DFT results

GGA-PBEsol predicts that ordered Cd0.5Mg0.5O (Cmc21, orthorhombic) has an incompressibility of 121 GPa.
DD-r2SCANH gives Ta2O5 (C2/m, monoclinic) a calculated energy gap of 6.0 eV. When Ta2O5 (phase not stated) is measured, the band gap is 4.2 eV (300 K).
SCAN+rVV10 gives ordered MgHf0.5Zr0.5Sb2 (P2/m, monoclinic) a mean density of states in a window of roughly ±0.2 eV centred on E_F of 0.256 states/eV per atom.
rVV10 gives NbW2MoS8 (P3m1) a frequency of the lowest Γ-point optical mode (negative values denote imaginary frequencies) of 17.24 cm^-1.
PET-OMAD-S (machine-learned potential) gives LaNa3Te3 (R-3, rhombohedral) a formation enthalpy of -1.1 eV atom⁻¹.
r²SCAN predicts that Co3RuAg6Cu6 (Pm, monoclinic) (uniaxial ε_[100] = +1%, ε_⊥ = 0) has a mean density of states in a window of roughly ±0.4 eV centred on E_F of 0.486 states/eV per atom, an electron spin polarization in an energy window around E_F of -30.10 % and a largest on-site spin moment of 2.057 Bohr magnetons.
SevenNet-l3i5 (machine-learned potential) gives Na3SbF6 (R3, rhombohedral) (remark: without LO-TO splitting) a maximum zone-center phonon frequency (no LO-TO splitting) of 386 cm^-1.
r2SCAN+rVV10 predicts that C32H34N2O2S2 (P-1, triclinic) has a volume per atom of 9 Å³ per atom. In experiments on it, the volume is 9.44 Å³/atom (173 K, diffraction).
r²SCAN gives Ta7Co6 (R-3m, rhombohedral) (external pressure of 3 GPa) a volume per atom of 14 Å³ per atom.
GGA-PBEsol predicts that DyInCu3Au (Cm, monoclinic) (fixed DyAgCu3Au cell) (remark: doubtful) has a mean density of states in a window of roughly ±0.2 eV centred on E_F of 1.316 states/eV per atom.
HSE gives AgCu2In5 (Cm) (-2.4% biaxial strain in the (001) plane) (remark: doubtful: the k-mesh, or the interpolation on it, may be too coarse) a mean density of states in a window of roughly ±0.2 eV centred on E_F of 0.291 states/eV per atom.
r²SCAN gives ordered Co2Si0.5Ge0.5 (Pmn21, orthorhombic) a formation enthalpy of -0.2 eV atom⁻¹.
r²SCAN predicts that YbScRh2Te2 (P-4m2, tetragonal) (under biaxial strain of -1% in the (001) plane) has an a of 4.452 Å, a cell parameter along the c axis of 6.447 Å, a mass density of 8.824 g/cm3, an average nearest-neighbor distance of 2.726 Å, a min. Rh–1NN distance of 2.677 Å and a longest Rh bond length in the first coordination shell of 2.823 Å.
MACE-MPA-0 (machine-learned potential) gives Hf5TaVC3 (P3m1) (remark: without LO-TO splitting) a maximum zone-center phonon frequency (no LO-TO splitting) of 567 cm^-1.
MACE-MPA-0 (machine-learned potential) gives Pd3In7 (Im-3m, cubic) (uniaxially strained by +1.2% along [001]) an E_strained − E_unstrained of 0.889 meV atom⁻¹ and a uniaxial stress (+ tensile, − compressive) of 1.064 GPa.
HSE06+D3 predicts that SiI3At (Pmn21, orthorhombic) (external pressure of 6 GPa) has a longest Si bond length in the first coordination shell of 2.476 Å and a volumetric change of -33.78 %.